| Crystal | Space group | System | Functional | Remark | Result | measured |
|---|---|---|---|---|---|---|
| tantalum chromium aluminum carbide (TaCr3Al2C2) | P3m1, trigonal | - | SevenNet-l3i5 (machine-learned potential) | - | frequency of the lowest Γ-point optical mode (negative values denote imaginary frequencies) 59.13 cm^-1 | - |
| Mn2Li3Au3 intermetallic | Pmmm, orthorhombic | - | DFT-HSE06 | not the ground state | calculated energy gap 0.00 eV | - |
| magnesium mercury cadmium telluride (MgHgCdTe3) | P3m1, trigonal | - | PET-OMAD-S (machine-learned potential) | - | bulk modulus B 38 GPa | - |
| La2FeAlO6 | Fm-3m | - | r²SCAN+rVV10 | doubtful: the run may have ended in a false, metastable or unconverged electronic or spin state | average DOS within approximately ±0.2 eV of the Fermi level 0.703 states/eV per atom; spin polarization around the Fermi energy -52.26 %; maximum atom-resolved spin moment 2.157 μB | - |
| Mg6SeS2Te3 | P31m, trigonal | (0001) plane strained biaxially by -0.5% | DFT-HSE06 | - | calculated energy gap 2.43 eV | - |
| NbMo8 intermetallic | I4/mmm, tetragonal | (001) plane strained biaxially by +1% | DFT-r2SCAN | - | lattice strain perpendicular to the (001) planes -0.647 % | - |
| Co2O3 | Ia-3 | - | DFT (LDA) | - | formation enthalpy -1.34 eV per atom | - |
| magnesium nickel tin oxide (MgNiSn2O6) | R3, rhombohedral | - | DFT-PBEsol | - | total magnetic moment per atom 0.20 Bohr magnetons per atom | - |
| Rb2NaNF6 | Fm-3m | - | DFT-r2SCAN | - | calculated energy gap 3.21 eV | - |
| Ti6C3N2 | C2/m, monoclinic | (010) plane strained biaxially by -1% | DFT-PBEsol | - | average DOS within approximately ±0.4 eV of the Fermi level 0.346 states/eV per atom; strain energy per atom 3.504 meV atom⁻¹; mean biaxial stress (tension positive) -5.280 GPa | - |
| Y2AsBi | P4/mmm, tetragonal | - | HSE03 | - | mean atomic volume 28.0 Å3/atom | - |
| Cd3Zn2Te4Se | Cm, monoclinic | pressure: 6 GPa | DFT-r2SCAN | - | mean atomic volume 28.0 Å3/atom | - |
| zinc-blende ZnSe | - | initial space group R3m | DFT-r2SCAN | - | mean atomic volume 22.7 Å3/atom | volume 22.76 Å³/atom (diffraction) |
| NaAu5Zn intermetallic | I-4m2, tetragonal | constrained to the SrAu5Zn lattice | LDA (VWN) | doubtful: the k-mesh, or the interpolation on it, may be too coarse | average DOS within approximately ±0.2 eV of the Fermi level 0.254 states/eV per atom | - |
| Ga2Al2N3Sb | Cm | - | DFT (LDA) | - | mean atomic volume 16.3 Å3/atom | - |
| strontium copper manganese germanide (SrCuMnGe2) | I-4m2, tetragonal | uniaxially strained by +2% along [001] | DFT (LDA) | - | average DOS within approximately ±0.2 eV of the Fermi level 0.606 states/eV per atom; spin polarization around the Fermi energy -3.83 %; maximum atom-resolved spin moment 2.673 μB; magneto-crystalline anisotropy energy per atom (positive values indicate an easy axis) -0.024 meV atom⁻¹; uniaxial magnetocrystalline anisotropy constant Ku (positive for easy axis) -0.220 MJ/m³; orbital moment of the most magnetic element 0.019 μB | - |